Simulation summary

Calculations on rock-salt potassium fluoride with r²SCAN yield an electronic part of the relative permittivity at the r²SCAN level of 1.94. In the lab, KF (Fm-3m) shows an electronic permittivity of 1.85.

Calculations on Mg$_{2}$FeO$_{4}$ (C2/c) with r2SCAN+U yield an energy gain of the most stable altermagnetic configuration over the lowest non-altermagnetic one of -54.2 meV per magnetic atom, a mean altermagnetic band splitting of 0.000 eV, a maximum altermagnetic spin splitting of 0.00 eV and a current spin polarization along the optimal direction of 0.0 %.

With DD-r2SCANH, we obtain for sodium carbide (I4$_{1}$/acd) a bandgap difference (lowest direct − fundamental, DD-r2SCANH) of 0.14 eV.

Calculations on ReO3-type molybdic oxide (Pm$\bar{3}$m) with r2SCAN+U yield a rigidity modulus of 125 GPa and a modulus of elasticity of 317 GPa.

With r²SCAN, we obtain for Cu$_{2}$MnO$_{4}$ (Cmmm) a density of 5.68 g/cm3, an energy relative to competing phases of 95 meV per atom, an E$_{coh}$ per atom of 4.40 eV/atom and a density of states at the Fermi energy of 0.22 per eV per atom.

Calculations on potassium hexafluorostannate(IV) (Fm$\bar{3}$m) with r2SCAN+U yield a calculated bandgap of 6.6 eV.

With HSE06, we obtain for TlCoF$_{6}$ (P$\bar{1}$) a net magnetization of 0.0 μB per atom.

Calculations on lanthanum manganite (P2$_{1}$/c) with r2SCAN+U yield a density of 6.59 g/cm3. In the lab, LaMnO3 (distorted perovskite, pseudocubic) shows a density of 6.89 g/cm³ (calculated from crystal structure).

With HSE06, we obtain for CsTaF6 (R-3) an atomic volume of 20 Å³ per atom.

Calculations on double perovskite Ca$_{2}$ZnWO$_{6}$ with HSE06 yield a calculated minimum vertical gap between the valence and conduction bands of 4.70 eV.

With r2SCAN+U, we obtain for LiMnAlO4 (Imma) a heat of formation of -2.6 eV/atom.

With r²SCAN, we obtain for Ba$_{3}$Y$_{2}$Cu$_{2}$PtO$_{10}$ (C2/m) a calculated minimum vertical gap between the valence and conduction bands of 1.59 eV.

Calculations on ScZrAsP (P4/mmm) with r²SCAN yield a net magnetization of 0.0 μB per atom.

With HSEsol, we obtain for CsPbTaO$_{4}$ (Pnma) a heat of formation of -2.2 eV/atom.

Calculations on bismuth sulfide iodide (F$\bar{4}$3m) with DD-r2SCANH with spin-orbit coupling yield a calculated bandgap of 1.9 eV. Measurements on BiSI (Pnma) find a band gap of 1.63 eV (band-edge photoluminescence peak at room temperature).

Calculations on Sc$_{3}$Al$_{2}$N$_{4}$ (P$\bar{3}$m1) with r²SCAN yield a calculated bandgap of 0.0 eV.

Calculations on Na$_{3}$Cr$_{2}$MoO$_{6}$ (C2/m) with r²SCAN yield a density of 4.80 g/cm3, an energy relative to competing phases of 49 meV per atom and an E$_{coh}$ per atom of 4.87 eV/atom.

With r2SCAN+rVV10, we obtain for RbAg$_{3}$Se$_{2}$ (C2/m) a heat of formation of -0.5 eV/atom.

Calculations on BiMnS$_{2}$Br (C2/m) with r²SCAN yield a heat of formation of -0.8 eV/atom.

Calculations on Cs$_{2}$Li$_{2}$SnO$_{4}$ (P$\bar{1}$) with G₀W₀@r2SCAN, before the exciton yield a calculated fundamental gap from G0W0 without electron–hole interaction of 5.31 eV.

Calculations on MgCuAs (Pmmm) with r²SCAN yield an atomic volume of 18 Å³ per atom. In the lab, MgCuAs (P4/nmm) shows a volume of 16.31 Å³/atom (diffraction).

Calculations on molybdenum trichloride (P6$_{3}$/mcm) with r2SCAN+U+rVV10 yield a calculated bandgap of 3.7 eV.

With r²SCAN, we obtain for CeCr$_{2}$B$_{6}$ (Immm) a heat of formation of -0.6 eV/atom.

With r2SCAN+U, we obtain for iron sesquioxide (P1) an atomic volume of 11 Å³ per atom. When Fe2O3 (R-3c) is measured, the volume is 10.04 Å³/atom (diffraction).

Calculations on PbSnO2 (P4mm) with r2SCAN+rVV10 yield a density of 8.11 g/cm3, an energy relative to competing phases of 96 meV per atom and an E$_{coh}$ per atom of 4.44 eV/atom.

Calculations on RbCoO$_{2}$ (Ama2) with r2SCAN+U yield a density of 4.00 g/cm3 and an energy relative to competing phases of 23 meV per atom. In the lab, RbCoO2 (orthorhombic, Pbca) shows a density of 4.46 g/cm³ (powder, directly measured, not X-ray density).

Calculations on YCoGa$_{2}$ (Cmcm) with PBE yield a heat of formation of -0.5 eV/atom.

Calculations on Ca$_{2}$CdSnS$_{4}$ (Pmmm) with HSE06 yield a calculated bandgap of 0.5 eV.

Calculations on Li$_{2}$Ti$_{2}$WOF$_{14}$ (Cc) with HSE06 yield a calculated bandgap of 4.9 eV.

Calculations on matlockite (PbClF) (P4/nmm) with r2SCANh yield a calculated minimum vertical gap between the valence and conduction bands of 4.56 eV, a density of 7.12 g/cm3 and an energy relative to competing phases of -42 meV per atom. Experiment gives PbClF (P4/nmm) an optical gap of 4.59 eV (single crystal, transmission edge) and a density of 7.05 g/cm³ (matlockite).

Calculations on Mn$_{4}$Si (Cmcm) with r²SCAN yield a maximum local magnetic moment of 3.33 Bohr magnetons, a magnetisation μ$_{0M}$ of 0.00 T, a spin polarization ratio at the Fermi energy (absolute value) of 0.0 % and an energetic preference for ferromagnetism over the lowest-lying alternative ordering of -183 meV per magnetic atom.

With BEEF-vdW, we obtain for ThCr2Si2-type BaPd$_{2}$As$_{2}$ (I4/mmm) a density of 7.54 g/cm3 and a density of states at the Fermi energy of 0.46 per eV per atom.